Simulation summary

[DFT (LDA)] In2BNP2 in Cm: V/N = 16.6 Å3/atom
[PET-OMAD-S (machine-learned potential)] ScAg2F5 in Immm, at 3 GPa: V/N = 13.5 Å3/atom
[r2SCAN+D3(BJ)] ordered SnSSe0.5Te0.5 in P1: V/N = 26.3 Å3/atom
[PET-OMat-S+D3(BJ) (machine-learned potential)] Sn2ZrS3Se3 in P3m1, +1% biaxial strain parallel to (0001): V/N = 24.3 Å3/atom
[PET-OMat-S (machine-learned potential)] Co2BaC2 in I4/mmm: V/N = 13.7 Å3/atom
[r2SCAN-L] Pt2ZnSi2 in C2/m: V/N = 16.3 Å3/atom
[PET-MAD-S 1.6 (machine-learned potential)] CaHfO3 (calcium hafnate) in R-3: V/N = 13.5 Å3/atom
[DFT-r2SCAN] GaRbTe2 in I4/mcm: V/N = 34.8 Å3/atom
[PET-MAD-S 1.6 (machine-learned potential)] ordered Cd0.5Hg0.5Se in R3m: V/N = 29.3 Å3/atom
[DFT-PBEsol] ordered In0.5Al0.5P0.25Sb0.25As0.5 in Pm: V/N = 26.1 Å3/atom
[r2SCAN+rVV10] CoZrGe2Si2 in R3m: V/N = 16.2 Å3/atom
[SOGGA11] Ni3Mn in R-3m: V/N = 12.3 Å3/atom; vs experiment: Ni3Mn (Pm-3m): volume = 11.60 Å³/atom (diffraction)
[MACE-MPA-0 (machine-learned potential)] YSc2 in P6/mmm: V/N = 26.9 Å3/atom
[DFT-r2SCAN] Sc2RbCl7 in Cmmm, +1.5% biaxial strain parallel to (001): V/N = 27.1 Å3/atom
[r2SCAN+SOC] AgCsPo in P4/nmm, +2% biaxial strain parallel to (001): V/N = 39.7 Å3/atom
[DFT (LDA)] SnFBr in C2/m, at 6 GPa: V/N = 18.3 Å3/atom
[optPBE-vdW] TiTe2 (titanium ditelluride) in P6_3mc: V/N = 28.8 Å3/atom; vs experiment: TiTe2 (P-3m1): volume = 26.76 Å³/atom (diffraction)
[PBEsol+U] Ga2ZnSeSTe2 in P1: V/N = 25.7 Å3/atom
[SCAN+rVV10] CaAl2Si2O8 (CAS2) in P-3: V/N = 12.7 Å3/atom; vs experiment: CaAl2Si2O8 (P-1): volume = 12.87 Å³/atom (diffraction)
[PET-OMat-S (machine-learned potential)] Zn2MgS3 in Cmc2_1: V/N = 21.1 Å3/atom
[DFT-r2SCAN] InIrTiMg in F-43m: V/N = 16.6 Å3/atom
[mBEEF] Ba2ZnF6 in P-3m1: V/N = 15.0 Å3/atom
[PET-OMAD-S (machine-learned potential)] AlIn2PSb2 in I-4m2: V/N = 29.5 Å3/atom
[DFT-HSE06] Rh3AuZn2 in P4/mmm: V/N = 14.2 Å3/atom
[DFT-PBEsol] GaCo4La in Cmmm: V/N = 14.3 Å3/atom
[DFT-PBEsol] WAlLuO6 in P312: V/N = 11.4 Å3/atom
[DFT-r2SCAN] GeTi3C3Sn in Amm2: V/N = 16.2 Å3/atom
[DFT-r2SCAN] CdCu2Sr2O2Se2 in I4/mmm: V/N = 18.2 Å3/atom
[DFT-r2SCAN] MoPt3 in Pmmn, -0.8% biaxial strain in the (100) plane: V/N = 15.1 Å3/atom
[DFT-PBEsol] ordered AgBiS1.5Se0.5 in C2: V/N = 22.4 Å3/atom
[DFT-r2SCAN] W3Ta5 in P4/mmm: V/N = 17.1 Å3/atom
[DFT-r2SCAN] Ga2VTa in Amm2, -0.8% biaxial strain parallel to (001): V/N = 15.2 Å3/atom